At the r²SCAN+D3(BJ) level, rhombohedral CsGeBr3 (R3m) shows a computed smallest direct gap of 0.685 eV.
According to r2SCAN, rhombohedral Pb3TaPO8 (R3m) has a computed smallest direct gap of 3.329 eV.
According to GW (G0W0@PBE), B1 RbCl has a computed smallest direct gap of 7.862 eV. In the lab, RbCl (Fm-3m) shows a band gap of 8.5 eV (rock salt, mostly low-temperature values).
According to HSE06, hexagonal Na2S (P6_3/mmc) has a computed smallest direct gap of 2.663 eV.
According to PBEsol, tetragonal SiO2 (I4_1/amd) (+1.5% biaxial strain in the (100) plane) has a computed smallest direct gap of 6.321 eV. Measurements on unstrained SiO2 (P42/mnm) find an optical gap of 8.75 eV (single crystal, 290 K, optical absorption threshold).
At the GW (G0W0@PBE) level, zinc-blende GaAs shows a computed smallest direct gap of 0.611 eV. Experiment gives it a band gap of 1.4 eV (300 K).
At the HSE03 level, AlB5P6 (P-62m) shows a computed smallest direct gap of 1.013 eV.
According to HSE06@PBE, trigonal CdZn3S4 (P3m1) (+4.5% shear strain between [0001] and [11-20]) has a computed smallest direct gap of 2.480 eV. Experimentally, Cd0.25Zn0.75S (alloy, P63mc) has a band gap of 3.2 eV (film, optical absorption).
At the GW (G0W0@PBEsol) level, trigonal ScAlAs2 (P3m1) (at 4 GPa) shows a computed smallest direct gap of 2.375 eV.
According to PBE, monoclinic Si3Ge3N8 (Pm) (+2.4% biaxial strain in the (001) plane) has a computed smallest direct gap of 2.893 eV.
At the HSE06 level, vacancy-ordered double perovskite Rb2TiCl6 shows a computed smallest direct gap of 3.561 eV.
At the rev-vdW-DF2 level, monoclinic GePSe3 (C2/m) shows a computed smallest direct gap of 0.830 eV.
At the PBE0@PBE level, GeSi5N8 (R-3m) shows a computed smallest direct gap of 4.455 eV.
At the LDA level, tetragonal Ga2Al2B3As7 (I-4m2) (-2.4% uniaxial strain along [100]) shows a computed smallest direct gap of 0.451 eV.
According to HSE06@PBE, ferroelectric LiNbO3 (R3c) (+1.2% uniaxial strain along [0001]) has a computed smallest direct gap of 5.494 eV. Experiment gives unstrained LiNbO3 (R3c) a smallest direct gap of 3.9 eV (single crystal, 298 K, direct transition).
According to HSE06@PBE, orthorhombic Ta3NbO10 (Amm2) (-3.6% biaxial strain in the (001) plane, other dimensions held) has a computed smallest direct gap of 5.028 eV.
According to HSE06, rutile ZnF2 has a computed smallest direct gap of 6.181 eV. Measurements on ZnF2 (P42/mnm) find a band gap of 7.0 eV.
According to HSE06@PBE, cubic Na2LiInF6 (Fm-3m) has a computed smallest direct gap of 7.101 eV.
According to HSE06, orthorhombic Sr2SnTiO6 (Pmm2) has a computed smallest direct gap of 4.594 eV.
According to r2SCAN, hexagonal BN (P-6m2) (+4.5% biaxial strain in the (0001) plane, other dimensions held) has a computed smallest direct gap of 4.716 eV. In experiments on BN (hexagonal (layered), P63/mmc), the smallest direct gap is 6.42 eV (film, 300 K, photocurrent excitation spectroscopy).
At the LDA level, rutile SnO2 (P42/mnm) (+3% uniaxial strain along [001], other dimensions held) shows a computed smallest direct gap of 0.663 eV. In the lab, unstrained SnO2 (rutile, P42/mnm) shows a band gap of 3.8 eV (powder, UV-vis-NIR diffuse reflectance).
According to PBEsol, trigonal LaYO3 (P-3m1) (+0.5% biaxial strain in the (10-10) plane) has a computed smallest direct gap of 3.874 eV.
According to PBEsol, Pb2ZrTiO6 (P4/mmm) has a computed smallest direct gap of 1.649 eV.
According to r2SCAN, tetragonal SnTi3S8 (P-4) (on the lattice of SnTi3Se8) has a computed smallest direct gap of 1.833 eV.
According to HSE06@PBE, orthorhombic RbCaBr2I (Pmma) (-2.4% uniaxial strain along [001]) has a computed smallest direct gap of 4.510 eV.
According to TPSS, CsAu2Cl3 (Cmcm) has a computed smallest direct gap of 2.018 eV.
At the HSE06 level, orthorhombic Sc2InN3 (Immm) (+4.5% shear strain between [100] and [010]) shows a computed smallest direct gap of 2.844 eV.
At the HSE06@PBE level, monoclinic SnPtS4 (C2/m) (+3% biaxial strain in the (001) plane, other dimensions held) shows a computed smallest direct gap of 1.878 eV.
At the HSE06 level, a 2D sheet of GeSSe (+3% biaxial strain in its plane) shows a computed smallest direct gap of 1.434 eV.
At the PBEsol level, Sc2In3GaN6 (Cm) (+2.4% biaxial strain in the (001) plane) shows a computed smallest direct gap of 1.095 eV.
At the HSE06@PBE level, cubic perovskite YAlO3 (at 20 GPa) shows a computed smallest direct gap of 5.469 eV.
According to HSE06@PBE, tetragonal GeSiC2 (P-4m2) has a computed smallest direct gap of 2.659 eV.